Simulation summary

DFT-r2SCAN run on FeNiGa₂ in P4/mmm, #123, Zn_Fe center, 1 in 8 finished: density of states within about 0.4 eV of the Fermi energy = 0.474 states/eV per atom, spin polarisation near the Fermi level = -23.09 %, net spin magnetic moment per cell = 14.39 Bohr magnetons, maximum local spin moment = 2.547 Bohr magnetons
DFT-PBEsol run on Ti₃Ga in Pm3̄m, #221 finished: density of states within about 0.2 eV of the Fermi energy = 0.938 states/eV per atom
PET-OMat-S (machine-learned potential) run on NbSn2 in I4/mcm finished: volume = 23 Å^3/atom [measured: NbSn2 (Fddd): volume 22.19 Å³/atom (diffraction)]
DFT-PBEsol run on NiCuAl₂ in Fm3̄m, #225, (110) face, 6.2 Å film finished: surface energy = 1.5 J m⁻²
GAM run on ordered Mg₀.₅Zn₀.₅S in P4̄m2, #115, Vac_S[0] center, under +1.5% of biaxial strain in the (001) plane, 32-atom cell, from the pure elements (remark: doubtful) finished: E_form = 3.8 eV
r2SCAN+D3(BJ) run on CsRbAg₂HfSe₄ in P2, #3, Vac_Cs[0] center, 36-atom cell, from the pure elements finished: E_form = 3.7 eV
DFT-r2SCAN run on Sc₃Ir₃Ge₂Si in P31m, #157, Vac_Ir[0] center, 27-atom cell finished: mean outward NN displacement Δr around the defect = -0.015 Å, maximum atomic displacement in the host lattice = 0.116 Å
BLYP run on sodalite-type Mg₄P₆N₁₂S, Sb_Mg center, 1 in 8 finished: net spin magnetic moment per cell = 0.999 Bohr magnetons, maximum local spin moment = 0.313 Bohr magnetons